gadolinium titanate (Fd-3m, no. 227)
functional: r2SCAN+U
maximum on-site magnetic moment: 6.82 μ_B
spontaneous magnetization: 0.00 T
energy change from FM to the most stable non-FM ordering: -3 meV per magnetic atom
experiment: ordered moment = 6.7 μB (for Gd, give or take 0.1, the largest, on the ordered three quarters of sites, at 0.03 K, by neutron diffraction, on a powder)

tetragonal GdZnI5 (P4/n)
functional: DFT-r2SCAN
mean atomic volume: 40.9 Å³/atom

Li2SiH6 (P-31m)
functional: DFT-HSE06
enthalpy of formation: -0.11 eV atom⁻¹

bismuth oxyselenide (I4/mmm, no. 139)
functional: DD-r2SCANH with spin-orbit coupling
calculated energy band gap: 1.01 eV

manganese(II) metaphosphate (Ibam, no. 72)
functional: r2SCAN+rVV10
net spin moment: 0.00 Bohr magnetons per atom

cubic cadmium(II) telluride
functional: r2SCAN+D3
mean atomic volume: 34.7 Å³/atom
experiment: volume = 34.01 Å³/atom (diffraction)

BiLaBa$_{2}$O$_{6}$ (Fm-3m, no. 225)
functional: r2SCANh
mean atomic volume: 17.1 Å³/atom

rhombohedral ferric fluoride, element: Fe
functional: PBEsol+U+V (U and V by linear response)
highest PBEsol+U+V on-site magnetic moment: 3.98 μ_B